α-V2Zn3O8 | HSE06 | computed energy gap 4.33 eV [observed: band gap 2.96 eV (powder, UV-vis absorption edge with integrating sphere)]
Ge7P16Se7 (Pm) | r²SCAN+rVV10 | ρ 3.91 g cm⁻³ | decomposition energy ΔEd (compound minus competing phases) 35 meV/atom | energy of cohesion 3.55 eV atom⁻¹
Sc3BO6 (Cmc21, No. 36) | r²SCAN+rVV10 | incompressibility 184 GPa
TiMgCu2O4 (C2/m, No. 12) | r²SCAN+U | volume 11.4 Å³/atom
Ga16Au9Cs (P4/mmm, No. 123) | r²SCAN+rVV10 | transport spin polarization (negative if minority spins dominate) 0.00 % | Fermi velocity (RMS average) 7.81 10⁵ m/s | lowest plasma frequency ωp along any direction 1.90 eV | ρ × λ 16.5 10⁻¹⁶ Ω m² | ρλ along the best axis 11.8 10⁻¹⁶ Ω m² | resistivity times electron mean free path along the axis where the product is largest 83.6 10⁻¹⁶ Ω m²
Cu5Cs3O4 (C2/m, No. 12) | r²SCAN+U | total magnetic moment per atom 0.00 Bohr magnetons per atom
MoO3 (P31c) | HSE06 (remark: without LO-TO splitting) | ω_max(Γ) 1037 1/cm [observed: MoO3 (Pnma): highest zone-centre phonon 1000 cm⁻¹ (298 K, b_u Mo-O1 stretch, infrared spectroscopy)]
HfSe3(001) surface (P21/m, No. 11) | r²SCAN+rVV10 | ionization potential 5.58 eV